DFT results

Formula	Symmetry	System	experiment	Functional	Remark	Result
Hf3Se3S2Te	No. 1	-	-	DFT-HSE06	-	calculated lowest direct bandgap 1.785 eV
CaZrN2	No. 166	biaxial ε_∥ = -0.5%, (0001) plane	-	HSEsol	-	calculated lowest direct bandgap 2.035 eV
CsAgZnTe2	No. 119	-	-	HSEsol	-	calculated lowest direct bandgap 1.431 eV
RbY2InS4	No. 187	biaxial ε_∥ = -1%, (11-20) plane	-	DD-RSH-CAM	-	calculated lowest direct bandgap 3.353 eV
PbCd2Se3	No. 44	-	-	SCAN	-	calculated lowest direct bandgap 1.915 eV
Ba2SH2	No. 164	-	-	SCAN+rVV10	-	calculated lowest direct bandgap 2.674 eV
Ruddlesden-Popper Ba2ZrO4	-	+2% axial strain along [100] at fixed cross-section	-	DFT-r2SCAN	-	calculated lowest direct bandgap 3.685 eV
AlVO4	No. 216	-	-	evGW0@PBEsol	-	calculated lowest direct bandgap 7.628 eV
HfSeTe	No. 156	biaxial ε_∥ = +2%, (0001) plane	-	HSE12s	-	calculated lowest direct bandgap 1.460 eV
Sn2PtS3Se3	P3m1	-	-	HISS	-	calculated lowest direct bandgap 2.113 eV
ZnTiN2	I-42d	+3.38% shear strain between [001] and [100]	-	DFT-HSE06	-	calculated lowest direct bandgap 3.697 eV
GaGeO3	P-31m	on the lattice of GaSiO3	-	DD-RSH-CAM	-	calculated lowest direct bandgap 6.756 eV
MgCd2PbSSe3	Pm	-	-	B3PW91	-	calculated lowest direct bandgap 2.571 eV
W3MoS4O4	No. 6	-2% strain applied along the [100] axis	-	rVV10	-	calculated lowest direct bandgap 1.052 eV
Pb2SnF8	C2/m	-	-	RS-DDH	-	calculated lowest direct bandgap 7.610 eV
ordered Ga0.5Al0.5N	No. 8	-	-	GLLB-SC	-	calculated lowest direct bandgap 4.641 eV
NaAgS	No. 67	-	-	DFT-HSE06	-	calculated lowest direct bandgap 3.526 eV
InB3Sb4	Cm	-	-	HISS	doubtful	calculated lowest direct bandgap 0.398 eV
Ag2H6N2IBr	No. 6	-	-	HSE03	-	calculated lowest direct bandgap 3.123 eV
chalcopyrite CuGaTe2	-	+1.5% strain applied along the [001] axis	unstrained CuGaTe2 (I-42d): band gap = 1.24 eV (at about 300 K)	DFT-HSE06	-	calculated lowest direct bandgap 1.300 eV; E_strain 0.942 meV/atom; uniaxial stress (tension positive) 0.733 GPa
alpha-AgGaO2	-	+1% strain applied along the [11-20] axis	unstrained AgGaO2 (Pna21): band gap = 2.2 eV (powder)	GW (G₀W₀@HSE06)	-	calculated lowest direct bandgap 3.822 eV
cubic antiperovskite Mg3NAs	-	-	-	MVS	-	calculated lowest direct bandgap 2.446 eV
Al2CS	No. 115	[001]–[110] shear strain: +6.75%	-	DFT-r2SCAN	-	calculated lowest direct bandgap 1.628 eV
AlB4N4P	No. 160	[11-20]–[1-100] shear strain: +1.2%	-	HISS	doubtful	calculated lowest direct bandgap 2.937 eV